Simulation summary

Task: estimate the PBEsol result for MgHg3SO3 in P3m1, No. 156.
Answer: energy of formation -0.58 eV per atom

Q: What does PBE give for Hf2TiSnO8 in P2, No. 3 (remark: doubtful)?
A: The mean electron mass is 1.29 electron masses.

Task: estimate the PBEsol result for the (0001) surface of Au2InGa2 in P63/mmc (19.3 Å film).
Answer: density of states within about 0.2 eV of the Fermi level 0.377 states/eV per atom

Task: estimate the PET-MAD-S 1.6 (machine-learned potential) result for the YHfCoNi (010) surface in Pmc21, No. 26 (10.3 Å thick layer).
Answer: surface energy 1.58 J/m²

Q: What does r²SCAN give for the MoAl5 (10-10) surface in P6322, No. 182 (8.5 Å thick layer)?
A: The density of states within about 0.2 eV of the Fermi level is 0.496 states/eV per atom.

Q: What does HSE06 give for a sheet of Bi4SeTe5 in P2/m (2 layers)?
A: The electron affinity is 4.46 eV.

Q: What does PBEsol give for Pb4TeS3 in Pm-3m, No. 221?
A: The volume is 27.7 Å³ per atom.

As measured, GaAl2N3 (alloy, P63mc) has a band gap of 4.87 eV (film, optical transmittance and reflectance).
Q: What does HSE06@PBE give for the (010) surface of GaAl2N3 in Imm2 (4.7 Å film)?
A: The calculated smallest direct gap is 3.318 eV.

When SiO2 (amorphous) is measured, the mean surface energy is 0.26 J/m² (siloxane (Si-O-Si) surface).
Q: What does PBEsol give for the rutile-type SiO2 (100) surface (12.6 Å thick layer)?
A: The surface energy is 1.34 J/m².

Task: estimate the PBEsol result for Br at the S position (site 4 of 4) in 8H-ZnS in P63mc, No. 186 (site fraction 1/24).
Answer: substitution energy 2.05 eV

Task: estimate the r²SCAN result for Mn at the Si position in Ge6SiC in P3m1, No. 156 (site fraction 1/4) (remark: doubtful: it includes the strain energy of another functional's geometry).
Answer: substitution energy 1.36 eV

Task: estimate the PBEsol result for the (001) surface of BiPO4 in Cmcm (10.8 Å film).
Answer: mean distance to the nearest neighbour 1.676 Å, distance between the film's outermost nuclei 9.594 Å and shortest distance between two atoms 1.538 Å

Q: What does PBE give for Sb substituting for Cd (site 1 of 4) in Cd4Se3Te in Cm (25% Sb)?
A: The lattice constant a is 15.40 Å, the lattice constant b is 4.748 Å, the lattice constant c is 7.394 Å, the mean distance from the doped site to its 4 nearest neighbours is 2.845 Å and the change in volume per atom is 2.004 %.

Task: estimate the RPBE result for In substituting for Si in GeSi2O6 in C2 (1 in 8).
Answer: calculated widest gap near the Fermi level 4.005 eV and calculated gap between filled and empty levels 0.042 eV

Q: What does PW91 give for the Li2SnN2 (10-11) surface in P-3m1, No. 164 (5.1 Å thick layer)?
A: The ionization potential is 3.71 eV.

Q: What does PBE give for a (10-10) film of ZrN (about 11 Å thick, with As for the outermost N)?
A: The density of states within about 0.2 eV of the Fermi level is 0.490 states/eV per atom.

Q: What does PBEsol give for Te at the As position in Al2AsSb in P-4m2, No. 115 (site fraction 1/8)?
A: The calculated widest gap near the Fermi level is 0.706 eV and the calculated gap between filled and empty levels is 0.000 eV.

Task: estimate the PBE result for CaMnAsBi in I-4m2, No. 119 (at a (001) biaxial strain of +3%, indices referred to the ordered structure's axes).
Answer: largest spin moment on one atom 3.585 μB

Task: estimate the PET-OMat-S (machine-learned potential) result for a neutral Cu vacancy in Cu2O in Pn-3m (24-atom cell, Cu-rich).
Answer: defect formation energy 0.35 eV

Task: estimate the PBE+D3 result for the (010) surface of GeSiO4 in Cmmm (15.3 Å film).
Answer: calculated smallest direct gap 2.309 eV

Q: What does LDA give for the beta-Ge3N4 (0001) surface (7.7 Å thick layer) (remark: doubtful: it includes the strain energy of another functional's geometry)?
A: The surface energy is 2.32 J/m².

Experimentally, MgSiO3 (enstatite, Pbca) has a band gap of 8.8 eV (300 K, normal-incidence specular reflectance).
Task: estimate the HSE06@PBE result for MgSiO3 in C2/m.
Answer: calculated widest gap near the Fermi level 6.563 eV and calculated gap between filled and empty levels 6.563 eV

Task: estimate the rVV10 result for an atomically thin sheet of CoC2N2S2 in C2/m, No. 12 (layer count 3).
Answer: largest spin moment on one atom 0.756 μB

Task: estimate the WC result for LiAg2Br3 in Cmmm, No. 65.
Answer: calculated band gap 0.95 eV

Task: estimate the r²SCAN result for the L12 AuCu3 (111) surface in Pm-3m, No. 221 (10.7 Å thick layer).
Answer: density of states within about 0.2 eV of the Fermi level 0.350 states/eV per atom

Q: What does HSE06@PBE give for ZrHfO4 in P-4m2, No. 115 (+1% biaxial strain in the (001) plane)?
A: The calculated widest gap near the Fermi level is 6.112 eV and the calculated gap between filled and empty levels is 6.112 eV.

Task: estimate the PBE result for MgCdZn2O4 in Amm2, No. 38 (remark: doubtful).
Answer: static permittivity 9.5

Task: estimate the HSE06@PBE result for Cd2Zn4S3Te3 in Cm, No. 8.
Answer: calculated widest gap near the Fermi level 1.396 eV and calculated gap between filled and empty levels 1.396 eV

Task: estimate the PBE result for a neutral Si interstitial in Si4C3Ge in P-43m, No. 215 (calculated in a cell of 64 atoms).
Answer: density of states within about 0.4 eV of the Fermi level 0.083 states/eV per atom

Q: What does PBEsol give for a sheet of MoSeS (remark: doubtful: it includes the strain energy of another functional's geometry)?
A: The energy of mixing from MoS2 and MoSe2 as such sheets is -1.712 meV/atom.

Task: estimate the HSE06 result for InAlGa2O6 in R3, No. 146 (remark: doubtful: it includes the strain energy of another functional's geometry).
Answer: energy of mixing from InGa3O6 and InAl3O6 in the R3 structure -1.999 meV/atom

Q: What does PBEsol give for the W2MoSi6 (001) surface in C222, No. 21 (6.6 Å thick layer)?
A: The surface energy is 2.34 J/m².